Computed values

Pb3NSb in Pm-3m, No. 221 by LDA → volume 25.3 Å³ per atom
hexagonal cadmium sulphide, (0001) plane strained biaxially by -1.6% by PET-MAD-S 1.6+D3(BJ) (machine-learned potential) → volume 24.6 Å³ per atom; vs measured: unstrained CdS (P63mc): volume 25.12 Å³/atom (diffraction)
SnMoTe4 in P2/m, No. 10 by vdW-DF → volume 33.5 Å³ per atom
Ag2In2SeTe3 in C2, -2.4% biaxial strain in the (001) plane by PET-MAD-S 1.6+D3(BJ) (machine-learned potential) → volume 31.3 Å³ per atom
Rb2OsCl3Br3 in Fmm2, No. 42 by MACE-MPA-0 (machine-learned potential) → volume 32.3 Å³ per atom
Sr2NbSnO6 in P4/mmm, No. 123 by r2SCAN → volume 13.4 Å³ per atom
PtCu2Al6 in P-3m1, No. 164 by PBEsol → volume 16.2 Å³ per atom
Ti4VCrC4 in C2/m by SevenNet-0 (machine-learned potential) → volume 11.3 Å³ per atom
WMoN2 in P-6m2, No. 187 by PET-OMAD-S (machine-learned potential) → volume 9.9 Å³ per atom
Fe3Ir2Co3Ga2 in P4mm, No. 99 by PBE → volume 12.6 Å³ per atom
Zr2Al in I4/mcm, No. 140, (001) plane strained biaxially by +1% by r2SCAN → volume 21.2 Å³ per atom
CaSrRu2O6 in Amm2, No. 38 by LDA → volume 11.1 Å³ per atom
TiSbI in P3m1, No. 156, at 1 GPa by r2SCAN+rVV10+SOC → volume 27.6 Å³ per atom
CoNi7Ge4Si4 in Pm, No. 6, (010) plane strained biaxially by -1% by PBEsol → volume 12.3 Å³ per atom
Ti4CN3 in R-3m, No. 166, (0001) plane strained biaxially by -3% by GFN1-xTB (tight binding) → volume 9.0 Å³ per atom
CeZr3O8 in Amm2, No. 38 by PBEsol → volume 11.6 Å³ per atom
HfSnS4 in P-3m1, No. 164 by optB88-vdW → volume 22.9 Å³ per atom
zinc-blende ZnS in F-43m, No. 216, (111) plane strained biaxially by -2% by Stillinger-Weber (force field) → volume 19.4 Å³ per atom; vs measured: unstrained ZnS (F-43m): volume 19.09 Å³/atom (diffraction)
PbMgFeH6 in F-43m, at 16 GPa by PBEsol → volume 7.6 Å³ per atom
CdHgZn2Se4 in P3m1, -1% biaxial strain in the (11-20) plane by RPBE → volume 28.2 Å³ per atom
MnPO3 in C2/m, No. 12 by rev-vdW-DF2 → volume 11.9 Å³ per atom
Li6O2ClI in P4/mmm by PBE → volume 13.1 Å³ per atom
titania in P3221, No. 154 by MACE-MPA-0 (machine-learned potential) → volume 19.7 Å³ per atom; vs measured: TiO2 (P42/mnm): volume 10.41 Å³/atom (diffraction)
In2AlSbAs2 in P3m1, -1.6% biaxial strain in the (0001) plane by PBEsol → volume 27.8 Å³ per atom
Sn7Ge3Pb2 in P3m1, No. 156 by PBE → volume 34.3 Å³ per atom
Hf2TiSe4Te2 in P3m1, +2.4% biaxial strain in the (0001) plane by PBE+D3(BJ) → volume 25.4 Å³ per atom
SrHgPI in Pmm2 by PW91 → volume 34.5 Å³ per atom
Mo2Co in Fm-3m, No. 225, at 6 GPa by SCAN → volume 14.9 Å³ per atom
Cr3Ge in Pm-3n, No. 223 by PBE → volume 12.0 Å³ per atom
PdPt2 in P-3m1, No. 164 by WC → volume 15.0 Å³ per atom
W2Mo in P-3m1, No. 164, (0001) plane strained biaxially by +3% by PET-MAD-S 1.6 (machine-learned potential) → volume 16.5 Å³ per atom
YScSi2O7 in C2, +2% uniaxial strain along [100] by PBE+D3(BJ)-ATM → volume 12.3 Å³ per atom